When α-SnS is calculated with r²SCAN, the lattice constant b is 3.957 Å and the lattice constant c is 4.553 Å. Experimentally, it has b = 3.99, c = 4.33 Å (orthorhombic layered, Pnma setting, neutron diffraction, on the paper's own axes).

When Tl<sub>4</sub>Nb<sub>2</sub>S<sub>11</sub> (P-1) is calculated with GGA-PBE, the lattice constant b is 9.201 Å, the lattice constant c is 13.489 Å, the cell angle α is 72.20 degrees, the cell angle β is 89.18 degrees and the cell angle γ is 84.95 degrees.

When GdSi (Pnma) is calculated with r²SCAN, the lattice constant b is 3.880 Å and the lattice constant c is 5.765 Å. When it is measured, a = 7.973, b = 3.858, c = 5.753 Å (diffraction, on the paper's own axes).

We ran r²SCAN on orthorhombic ZnSb (Pbca) and found that its lattice constant b is 7.740 Å and its lattice constant c is 8.140 Å. In experiments on it, a = 6.218, b = 7.741, c = 8.115 Å (diffraction, on the paper's own axes).

When CaB<sub>4</sub>O<sub>7</sub> (P2<sub>1</sub>/c) is calculated with r²SCAN, the lattice constant b is 9.876 Å, the lattice constant c is 14.391 Å and the cell angle β is 121.35 degrees.

When weissbergite (TlSbS<sub>2</sub>) (P-1) is calculated with r²SCAN, the lattice constant b is 6.457 Å, the lattice constant c is 11.879 Å, the cell angle α is 101.21 degrees, the cell angle β is 97.33 degrees and the cell angle γ is 104.07 degrees. As measured, TlSbS2 (P-1) has a = 6.123, b = 6.293, c = 11.838 Å (on the paper's own axes).

We ran GGA-PBE on Ba<sub>3</sub>Ho<sub>2</sub>P<sub>4</sub>S<sub>16</sub> (Pbcn) and found that its lattice constant b is 10.419 Å and its lattice constant c is 12.757 Å. As measured, it has a = 19.088, b = 10.248, c = 12.565 Å (293 K, diffraction, on the paper's own axes).

We ran r²SCAN on marcasite-type RuSb<sub>2</sub> and found that its lattice constant b is 6.719 Å. Measurements on it find a = 5.951, b = 6.674, c = 3.179 Å (diffraction, on the paper's own axes).

When K<sub>2</sub>AgIn<sub>3</sub>Se<sub>6</sub> (C2/c) is calculated with r²SCAN, the lattice constant b is 11.765 Å, the lattice constant c is 21.442 Å and the cell angle β is 98.15 degrees.

We ran r²SCAN on InBr<sub>3</sub> (C2/m) and found that its lattice constant b is 11.791 Å, its lattice constant c is 6.943 Å and its cell angle β is 108.40 degrees. Experiment gives it a = 6.646, b = 11.641, c = 6.633 Å (diffraction, on the paper's own axes).

When W18O49 (P2/m) is calculated with r²SCAN, the lattice constant b is 3.786 Å, the lattice constant c is 17.723 Å and the cell angle β is 110.64 degrees. In experiments on it, a = 18.318, b = 3.783, c = 14.028 Å (diffraction structure refinement, on the paper's own axes).

We ran r²SCAN on Li<sub>2</sub>SO<sub>4</sub>·H<sub>2</sub>O (P2<sub>1</sub>) and found that its lattice constant b is 4.821 Å, its lattice constant c is 8.138 Å and its cell angle β is 106.98 degrees. In the lab, it shows a = 5.448, b = 4.834, c = 8.141 Å (single crystal, 90 K, single-crystal X-ray diffraction, on the paper's own axes).

We ran r²SCAN on Os2Si3 (Pbcn) and found that its lattice constant b is 8.961 Å. Experimentally, it has a = 11.094, b = 8.927, c = 5.551 Å (diffraction, on the paper's own axes).

When monoclinic CrCl<sub>3</sub> is calculated with GGA-PBEsol, the lattice constant b is 10.277 Å, the lattice constant c is 6.429 Å and the cell angle β is 106.83 degrees. As measured, it has a = 5.967, b = 10.332, c = 6.131 Å (single crystal, 293 K, single-crystal X-ray diffraction, on the paper's own axes).

When Ba<sub>6</sub>BiB<sub>3</sub>S<sub>12</sub> (P2<sub>1</sub>/c) is calculated with GGA-PBEsol, the lattice constant b is 20.929 Å, the lattice constant c is 8.261 Å and the cell angle β is 101.47 degrees.

We ran GGA-PBEsol on Ti4O7 (P-1) and found that its lattice constant b is 6.862 Å and its cell angle α is 64.11 degrees.

When GdScS<sub>3</sub> (Pnma) is calculated with r²SCAN, the lattice constant b is 9.523 Å. When GdScS3 (Pnma) is measured, a = 7.036, b = 9.457, c = 6.383 Å (diffraction, on the paper's own axes).

When Rh<sub>2</sub>Si (Pnma) is calculated with GGA-PBE, the lattice constant b is 3.956 Å and the lattice constant c is 7.430 Å. As measured, it has a = 5.41, b = 3.93, c = 7.38 Å (X-ray diffraction, on the paper's own axes).

When Sr2PbO4-type Cd<sub>2</sub>SnO<sub>4</sub> is calculated with r²SCAN, the lattice constant b is 9.940 Å. In experiments on it, a = 5.546, b = 9.888, c = 3.193 Å (diffraction, on the paper's own axes).

We ran r²SCAN on ScSI (Pmmn) and found that its lattice constant b is 5.079 Å and its lattice constant c is 9.366 Å.

We ran r²SCAN on marcasite-type OsP2 (Pnnm) and found that its lattice constant b is 5.907 Å and its lattice constant c is 2.942 Å. Experimentally, OsP2 (Pnnm) has a = 5.084, b = 5.874, c = 2.904 Å (120 K, diffraction, on the paper's own axes).

We ran GGA-PBEsol on KH<sub>3</sub>Se<sub>2</sub>O<sub>6</sub> (Pbcn) and found that its lattice constant b is 6.261 Å.

We ran GGA-PBE on Ni<sub>3</sub>B (Pnma) and found that its lattice constant b is 6.639 Å and its lattice constant c is 4.395 Å. When Ni3B (Pnma) is measured, a = 5.222, b = 6.617, c = 4.392 Å (polycrystal, 293 K, Guinier powder X-ray diffraction, on the paper's own axes).

We ran GGA-PBEsol on Gd(NO<sub>3</sub>)(OH)<sub>2</sub> (P2<sub>1</sub>) and found that its lattice constant b is 3.699 Å and its lattice constant c is 7.675 Å.